Computed values

compound, symmetry, case, theory, remark, result, measured
LaNi2In2, I4/mmm, "(110) surface, no spin", r2SCAN+rVV10, -, surface energy σ 1.30 J m-2, -
paraelectric LiNbO3, "R-3c, rhombohedral", -, r²SCAN, -, E_f -2.76 eV/atom, LiNbO3 (R3c): formation enthalpy = -1338 kJ/mol
TbBr3, P63/mmc, -, r2SCAN+rVV10, 4f moments left out, magnetization M 0.00 Bohr magnetons per atom, -
Cu5Al(10-10) slab, "P-62m, hexagonal", -, r²SCAN, -, surface energy σ 1.84 J m-2, -
Ba2ZnS3, "Pnma, orthorhombic", -, r²SCAN, -, volume per atom 26.9 Å^3/atom, volume = 26.74 Å³/atom (diffraction)
PrIr2Si, I41/amd, -, r²SCAN, 4f moments left out, magnetization M 0.00 Bohr magnetons per atom, -
Pd2Te, Pnma, (011) surface, r²SCAN, -, surface energy σ 0.36 J m-2, -
CdIn2GeSb4, "I-42m, tetragonal", -, "the study of doping limits (r2SCAN, against HSE06's band edges)", -, n-type Fermi-level pinning position below the conduction band edge -0.143 eV; E_F − E_V at the p-type doping limit -0.02 eV, -
Ca3Bi2O7, "Cmc2_1, orthorhombic", -, r²SCAN, -, E_f -2.16 eV/atom, -
In2AlN3, "Cmc2_1, orthorhombic", -, r²SCAN, -, E_f -0.57 eV/atom, -
Sr6HoSc(BO3)6, R-3, -, r²SCAN, -, bulk modulus 80 GPa, -
Zr4BN3(100) slab, "Pm-3m, cubic", -, RPBE, -, DFT (RPBE) adsorption energy for O* -1.29 eV, -
NaBa8Zn7As8F8, "I-4m2, tetragonal", -, r2SCANh, -, volume per atom 21.8 Å^3/atom, -
Zr5RuSb3, "P6_3/mcm, hexagonal", -, PBEsol, -, D_calc 8.24 g/cm³; E_hull (compound itself excluded from the hull) 75 meV/atom; electronic density of states at the Fermi level N(E_F) 1.02 per eV per atom, -
delta-WN, -, -, r²SCAN, -, shear modulus of elasticity 175 GPa; Young's modulus of elasticity 459 GPa, WN (phase not stated): Young's modulus = 390 GPa (single crystal)
Ti2C(111) slab, "Fd-3m, cubic", -, r²SCAN, -, electron work function 4.59 eV, -
Sr4Ti3O10, I4/mmm, "ion: Li, by: interstitial, directions: 1", "HSE06 (on a learned potential's structures, which DFT didn't relax again where its forces were small, with any size correction from that potential's own relaxations, and in HSE06's lattice)", -, HSE06-calculated migration energy E_m of Li_i along the easiest route 0.95 eV, -
Cu8Ga7SbO16, "C2/m, monoclinic", -, PBEsol, -, bulk modulus 156 GPa, -
LaNi2Cu3(10-10) slab, "P6/mmm, hexagonal", -, "BEEF-vdW, on RPBE's structures", -, BEEF-vdW adsorption energy of OH -1.80 eV; Cl adsorption energy (BEEF-vdW) -2.49 eV; ΔE_Cl* − ΔE_OH* (BEEF-vdW) -0.69 eV, -
CrMnPt6(113) slab, "P4/mmm, tetragonal", -, r²SCAN, -, surface energy σ 1.99 J m-2, -
hexagonal GeO2, -, -, r²SCAN, -, D_calc 4.26 g/cm³; E_hull (compound itself excluded from the hull) 58 meV/atom; cohesive energy 4.95 eV/atom, "density = 4.25 g/cm³ (hexagonal, 298 K), cohesive energy = 4.9094 eV per atom (hexagonal, 0 K)"
BaLaAgSe3, "Cmcm, orthorhombic", -, r2SCAN+rVV10, -, bulk modulus 45 GPa, -
HoCu4Cd, "F-43m, cubic", hydrogen at an interstitial site, r²SCAN, 4f moments left out, binding energy of a single interstitial H atom -0.30 eV; effective volume of one added hydrogen atom 3.7 Å³; net spin moment change of the simulation cell after inserting one hydrogen atom 0.00 μ_B, -
TaZn3, Pm-3m, (111) surface, PBEsol, -, electron work function 4.39 eV, -
HgGaSbTe, "Pmn2_1, orthorhombic", -, r²SCAN, -, magnetization M 0.00 Bohr magnetons per atom, -
La6UO12, "R-3, rhombohedral", -, r2SCAN+rVV10, -, calculated energy gap 2.20 eV, -
Ni15CuSi24, P3m1, -, r²SCAN, -, volume per atom 12.9 Å^3/atom, -
Ba3Ta4O12, Im-3m, -, r2SCAN+rVV10, -, magnetization M 0.00 Bohr magnetons per atom, -
Y5Zr3N8, "R-3m, rhombohedral", -, LDA, -, shear modulus of elasticity 158 GPa; Young's modulus of elasticity 383 GPa, -
LiGeBO4(211) slab, "I-4, tetragonal", -, r²SCAN, may be polar, surface energy σ 1.51 J m-2, -
rutile-type IrO2, -, -, r2SCAN+rVV10, -, shear modulus of elasticity 106 GPa; Young's modulus of elasticity 285 GPa, -
6H-Ba4Ta2O9, "P6_3/m, hexagonal", "neutral vacant oxygen site, O-rich", r²SCAN, -, formation energy E_f 6.04 eV, -